First-principles data

| formula | symmetry | system | expt. | functional | remark | result |
|---|---|---|---|---|---|---|
| MoSTe | R3m | at 4 GPa | - | TASK | - | electron effective mass 0.50 electron masses |
| ScMn2SbO6 | R3 | - | - | DFT-LDA | not the ground state | theoretical band gap 0.69 eV |
| β-tridymite silica | P6_3/mmc | -3% uniaxial strain along [1-100] | unstrained SiO2 (quartz, P3121): band gap = 9.3 eV (single crystal, 298 K, indirect) | DFT (PBEsol) | - | theoretical band gap 5.40 eV |
| Hf3ZrS3Se5 | P3m1 | +3.6% biaxial strain in the (0001) plane | - | HSE06@PBE | - | theoretical smallest direct gap 2.087 eV |
| InAl2P2Sb | P3m1 | on the lattice of InAl2P2As | - | r2SCAN+D3(BJ)-ATM | without LO-TO splitting | highest zone-center phonon 478 cm⁻¹ |
| Na2KSe3 | Amm2 | - | - | SevenNet-l3i5 (machine-learned potential) | - | volume 29.8 Å³ per atom |
| HgPbS2 | P4/mmm | - | - | vdW-DF2 | - | bulk modulus 48 GPa |
| Ga3AlPAs3 | Amm2 | -0.8% uniaxial strain along [010] | - | DFT (PBE) | - | hole mass (harmonic mean over directions) 0.126 m_e; energy relative to the unstrained cell 0.554 meV/atom; uniaxial stress, positive in tension -0.898 GPa |
| Pt (platinum) | - | - | shear modulus = 61.2 GPa (fcc), Young's modulus = 170 GPa (fcc, 293 K), C11 = 346.7 GPa (fcc, 298 K), C12 = 251 GPa (fcc), C44 = 76.5 GPa (fcc), Poisson's ratio = 0.39 (298 K) | EAM (force field) | - | shear modulus (Hill average) 42.99 GPa; Young's modulus (Hill average) 121.6 GPa; elastic constant C11 264.8 GPa; elastic constant C12 222.5 GPa; elastic constant C44 68.95 GPa; Poisson's ratio (Hill average) 0.414 |
| NbTiRu2O8 | P2/m | - | - | DFT (PBE) | - | volume 11.1 Å³ per atom |
| Pb2Sn2TeSSe2 | P4/mmm | - | - | PET-OMat-S (machine-learned potential) | - | volume 29.6 Å³ per atom |
| ZrO2 (zirconium dioxide) | P4_2/nmc | -1.5% biaxial strain in the (001) plane | ZrO2 (tetragonal, P42/nmc): smallest direct gap = 5.87 eV (film, nanostructure, 5 nm layers in Al2O3 nanolaminate, Al2O3 absorption subtracted, optical transmission and reflection) | PBE0@PBE | - | theoretical smallest direct gap 6.972 eV |